Within r²SCAN+U, NaMgFe(SO4)3 [R3c] is found to have a ρ_calc of 2.82 g/cm³ and a formation energy ΔE_cp relative to the most competing phases of -8 meV per atom.

HfTi₂N₂ [Immm] was studied in r²SCAN, where its mean atomic volume equals 12.3 Å³/atom.

Within r²SCAN, the (221) face of Co₃Ir₅ [C2/c] is found to have a work function Φ of 5.14 eV.

Within r²SCAN+rVV10, SrAl₅ [P6/mmm] is found to have a formation energy per atom of -0.15 eV atom⁻¹.

NiPt₂ [I4/mmm] was studied in r²SCAN, where its magnetic moment equals 0.56 μB per atom.

Within r²SCAN, SrP3 [C2/m] is found to have a formation energy per atom of -0.78 eV atom⁻¹.

Within r²SCAN, Gd₂FeNi [P6₃/mmc] is found to have a magnetic moment of 3.35 μB per atom.

Within r²SCAN, the (103) surface of La2InO2 [I4/mmm] (remark: on (103), next to In and La) is found to have an energy barrier for dissociating gaseous H₂ on the surface (r²SCAN) of 0.246 eV, an E_TS for H₂ dissociation in r2SCAN of 0.25 eV and an energy of dissociatively adsorbed H₂ with adjacent fragments, using the r²SCAN functional of -1.00 eV.

Within r²SCAN, a native boron interstitial (Bᵢ) in Pd₁₆B₃ [C2/c] is found to have a binding energy (BE) of one additional B atom of 0.75 eV, a ΔV on adding one B atom of 7.9 Å³ and a M_tot(host cell + one B atom) − M_tot(host cell) of 0.00 μ_B.

CuMgGaTe₃ [Cm] was studied in r²SCAN+rVV10, where its formation energy per atom equals -0.52 eV atom⁻¹.

Within DD-RSH-CAM with spin-orbit coupling, Cu₂ZnSiTe₄ [I4̄] is found to have a calculated bandgap difference (lowest direct − fundamental, DD-RSH-CAM) of 0.24 eV.

Ag₂MgGeO₄ [I4̄] was studied in derived from a search for surface states (r²SCAN+rVV10) (remark: a learned potential puts a cut that couldn't be used 0.09 J/m² lower), where its semilocal E_g(surface)/E_g(bulk) equals 48 %.

Within DD-r²SCANH with spin-orbit coupling, Bi2TiO5 [Cmc21] is found to have a bandgap difference (lowest direct − fundamental, DD-r2SCANH) of 0.02 eV.

Within the study of adsorption in HSE06 (starting from r²SCAN+rVV10's structures), the (001) face of BaCu₂Te₂ [Pnma] (remark: at this coverage) is found to have an O adsorption energy (HSE06) of 1.40 eV, a S adsorption energy (HSE06) of 0.51 eV and a HSE06 adsorption energy of O relative to that of S of 0.886 eV.

ZrCd₇Sb₁₆ [C2] was studied in r²SCANh, where its ρ_calc equals 6.20 g/cm³ and its formation energy ΔE_cp relative to the most competing phases equals 120 meV per atom.

Within DD-r²SCANH with spin-orbit coupling, 1:2 ordered perovskite barium zinc tantalate is found to have a calculated energy band gap of 5.77 eV.

GaZr₄Se₈ [R3̄m] was studied in r²SCAN+rVV10, where its equilibrium crystal shape (ECS) elongation equals 1, its flatness of the equilibrium crystal habit equals 3.11, its percentage of total facet area from the dominant form in the equilibrium morphology equals 51 %, its area-averaged γ of the equilibrium crystal shape (ECS) equals 0.37 J/m2, its formation energy of a 5-nanometer particle equals -1.316 eV atom⁻¹ and its sphericity of the equilibrium crystal shape equals 0.75.

Within r²SCAN, the (0001) face of cadmium orthostannate [R3̄] is found to have an ionization potential (IP) of 5.81 eV.

LiYI₄ [P2/c] was studied in HSE, where its calculated energy band gap equals 3.95 eV.

Within HSE, AgInTe2 [I-42d] (no spin) is found to have a mean atomic volume of 34.2 Å³/atom. Measurements on AgInTe2 (I-42d) find a volume of 33.02 Å³/atom (diffraction).

Within HSEsol, NaCaLuF₆ [Imm2] is found to have a calculated energy band gap of 8.97 eV.

Within the study of doping limits (r²SCAN+rVV10, against HSE06's band edges), ordered CdTe₀.₅Se₀.₅ [P4̄m2] is found to have an n-type doping limit below the conduction band minimum of -0.66 eV and an E_F − E_V at the p-type doping limit of -0.18 eV.

The (100) face of Nb₅GaSn₂ [I4/mcm] was studied in r²SCAN+rVV10, where its γ_surf equals 2.29 J/m2.

La3SnTe2 [C2/c] was studied in r²SCAN+rVV10, where its magnetic moment equals 0.00 μB per atom.

Within HSE06, as a correction to r²SCAN+U+rVV10, the (110) surface of NiTa2O6 [P42/mnm] is found to have a HSE06 ionization potential of 8.77 eV and a depth of the HSE06 conduction band edge below the vacuum level at the most stable surface of 4.32 eV.

The (010) face of Zr₃BiN [Cmcm] was studied in r²SCAN, where its γ_surf equals 1.04 J/m2.

Within r²SCAN, CaMn₄Al₈ [I4/mmm] is found to have a shear modulus μ of 68 GPa and a Young's modulus E of 160 GPa.

CaFe₃₁ [Fm3̄m] was studied in r²SCAN, where its ρ_calc equals 7.55 g/cm³, its formation energy ΔE_cp relative to the most competing phases equals 107 meV per atom, its cohesive energy equals 4.48 eV atom⁻¹ and its electronic density of states at the Fermi level N(E_F) equals 0.75 per eV per atom.

Within band alignment in G0W0 (on r²SCAN's bands), the (101̄4) face of Sr₃Sc₂O₆ [R3̄c] (remark: about 1.2 eV more on a face of like energy) is found to have a G0W0 ionization potential of 5.35 eV and an electron affinity χ at the G_0W_0 level of -0.71 eV.

sodium tetratellurite [P1̄] was studied in HSE, where its magnetic moment equals 0.00 μB per atom.

Gd₅Sb₃ [P6₃/mcm] was studied in r²SCAN+rVV10, where its shear modulus μ equals 35 GPa and its Young's modulus E equals 90 GPa.

Within HSE, zinc-blende Ge₀.₅Si₀.₅ [F4̄3m] is found to have a calculated lowest direct bandgap of 2.55 eV.